DFT results

At the PBEsol level, HfSi<sub>5</sub>C<sub>6</sub> (R3) ((0001) in-plane biaxial strain of +3%) shows a strain energy E<sub>s</sub> of 29.04 meV per atom and a mean biaxial stress (tension positive) of 13.44 GPa. At the HSE06 level, Ti3VAl2C2 (P3m1) shows a softest optical mode frequency at q = 0 (negative if unstable) of 105.8 cm^-1. According to HSE06, MgBr2 (I-42d) has a theoretical lowest direct bandgap of 5.526 eV. Experiment gives MgBr2 (P-3m1) a band gap of 8.2 eV. According to PBEsol, VMn<sub>3</sub>Sn<sub>2</sub>C<sub>2</sub> (vanadium manganese tin carbide) (P3m1) (lattice fixed to that of VMn<sub>3</sub>Ga<sub>2</sub>C<sub>2</sub>) (remark: doubtful) has a density of states N(E) averaged over approximately E<sub>F</sub> ± 0.2 eV of 0.557 states/eV per atom, a degree of spin polarisation around E<sub>F</sub> of -21.33 % and a maximum atom-resolved spin moment of 1.518 Bohr magnetons. According to MN15-L, Li<sub>2</sub>HgSiTe<sub>4</sub> (I-42m) has a m<sub>e</sub>* of 0.16 m0. At the PET-OMAD-S (machine-learned potential) level, InAl<sub>5</sub>Sb<sub>6</sub> (indium aluminum antimonide) (C222) shows a Θ<sub>D</sub> (elastic) of 264.6 K. According to r2SCAN, SnO2 (Pbca) (+0.5% biaxial strain in the (001) plane) has an average volume per atom of 11.0 Å3/atom. When unstrained SnO2 (P42/mnm) is measured, the volume is 11.91 Å³/atom (diffraction). At the BEEF-vdW level, Hf<sub>4</sub>C<sub>2</sub>AsTe (P-6m2) shows a density of states N(E) averaged over approximately E<sub>F</sub> ± 0.2 eV of 0.307 states/eV per atom. At the r2SCAN+D4 level, Ca<sub>3</sub>AsBrCl<sub>2</sub> (P4/mmm) (lattice fixed to that of Ca<sub>3</sub>SbBrCl<sub>2</sub>) shows an ε(0) of 14.1. At the PET-OMat-S (machine-learned potential) level, CaPb4Se3S2 (Cm) shows a transverse wave speed c<sub>T</sub> in a polycrystalline solid of 1.940 km s⁻¹ and a Θ<sub>D</sub> (elastic) of 211.2 K. According to AM05, HgZn<sub>3</sub>TeSe<sub>3</sub> (Pm) has an average volume per atom of 25.5 Å3/atom. According to PBEsol+DMFT, SrRuIrO6 (P312) has a largest paramagnetic-state d-shell local moment at long times of 0.716 Bohr magnetons, a maximum instantaneous local moment of a d shell of 1.740 Bohr magnetons and a mass enhancement factor of 1.583. At the r2SCAN level, NbAgCo3Ni (R3m) (-0.75% biaxial strain in the (0001) plane) shows a lattice parameter a of 4.665 Å, a c lattice constant of 12.06 Å, a density of 9.562 g/cm³, a mean nearest-neighbour distance of 2.472 Å, a shortest center-to-vertex distance in the Ni coordination polyhedron of 2.411 Å and a maximum distance from Ni to its first-shell neighbors of 2.427 Å. At the GFN1-xTB (tight binding) level, Si<sub>5</sub>Sn (I-4m2) shows an incompressibility of 81 GPa. According to PBEsol, Cs<sub>2</sub>GeCl<sub>5</sub>I (I4mm) ((110) in-plane biaxial strain of +1.5%) (remark: doubtful) has an orientationally averaged electronic relative permittivity ε<sub>r</sub>,∞ of 3.354 and an orientationally averaged refractive index in the long-wavelength limit of 1.831. According to r2SCAN, YInSTe (R3m) (remark: without LO-TO splitting) has an ω<sub>max</sub>(Γ) of 228 cm^-1.